Computed values

ZrBe2N2 (space group P63/mmc, no. 194); r2SCAN; V/N: 8.6 Å^3/atom
SnPd6Co3Fe2 (space group P4/mmm, no. 123); r2SCAN; V/N: 13.8 Å^3/atom
Nb14Pt2N13 (space group R-3m, no. 166); r2SCAN; V/N: 11.4 Å^3/atom
TiAsS2 (space group P-3m1, no. 164); r2SCAN; V/N: 21.7 Å^3/atom
Sc2HfC2Bi2 (space group R-3m, no. 166); r2SCAN+D4; V/N: 19.7 Å^3/atom
KNaLa2AgB3O9 (space group Ima2, no. 46); r2SCANh; V/N: 13.1 Å^3/atom
VTaO5 (space group P4/n, no. 85); r2SCAN+U; V/N: 13.0 Å^3/atom; vs experiment: VTaO5 (Pnma): volume = 16.19 Å³/atom (diffraction)
InCdF3 (space group Pnma, no. 62); HSE06; V/N: 17.6 Å^3/atom
TiBrCl (space group R3m, no. 160); r2SCAN+rVV10; V/N: 24.0 Å^3/atom
InBiBa2Se5 (space group Pnma, no. 62); r2SCAN+rVV10; V/N: 31.2 Å^3/atom; vs experiment: InBiBa2Se5 (Cmc21): volume = 30.29 Å³/atom (293 K, diffraction)
Heusler AlTaCo2, treated as non-magnetic; r2SCAN; V/N: 12.7 Å^3/atom
dicopper sulfide (space group P6322, no. 182); r2SCAN; V/N: 15.8 Å^3/atom; vs experiment: Cu2S (P43212): volume = 15.02 Å³/atom (diffraction)
Os4RuFe3 (space group Amm2, no. 38); r2SCAN; V/N: 13.0 Å^3/atom
Ca5Ge2Po2 (space group I41/acd, no. 142); r2SCAN; V/N: 29.2 Å^3/atom
CsAuO (space group I4/mmm); r2SCAN; V/N: 27.0 Å^3/atom; vs experiment: volume = 26.54 Å³/atom (diffraction)
Eu4MgC3P2 (space group Pnma); r2SCAN; V/N: 19.6 Å^3/atom
PdAsS (space group P213, no. 198); r2SCAN; V/N: 17.9 Å^3/atom; vs experiment: volume = 17.56 Å³/atom (diffraction)
Cr22KS36 (space group P-1, no. 2); r2SCAN+U; V/N: 20.2 Å^3/atom
CuPd6Fe2 (space group P-31m, no. 162); r2SCAN; V/N: 14.2 Å^3/atom
AuPdY3 (space group R3, no. 146); r2SCAN; V/N: 25.2 Å^3/atom
TlDy15O25 (space group P1, no. 1); HSEsol; V/N: 14.3 Å^3/atom
Ge3Sb2Se6 (space group P3m1, no. 156); r2SCAN+D4; V/N: 25.6 Å^3/atom
Nb13VAlB30 (space group P-6m2); r2SCAN; V/N: 9.1 Å^3/atom
antiperovskite Co3MgC (space group Pm-3m, no. 221); r2SCAN; V/N: 10.7 Å^3/atom
NbHf4C4N (space group C2/m, no. 12); r2SCAN; V/N: 12.1 Å^3/atom
Cr2SnF8 (space group P-1); r2SCAN; V/N: 14.5 Å^3/atom
Mg31SiTe24S8 (space group Cmm2, no. 35); HSEsol; V/N: 30.1 Å^3/atom
Ba7CuFe8As16O44 (space group Pm); r2SCAN+U; V/N: 16.1 Å^3/atom
CeLiRb2F6 (space group Fm-3m, no. 225); r2SCAN+U; V/N: 16.6 Å^3/atom
Ba2AsF (space group Pca21); HSE06+D3; V/N: 29.3 Å^3/atom
Cs4MgO3 (space group P-1); r2SCAN+rVV10; V/N: 26.1 Å^3/atom
GaZnSbTe (space group Pmn21, no. 31); r2SCAN+rVV10; V/N: 28.3 Å^3/atom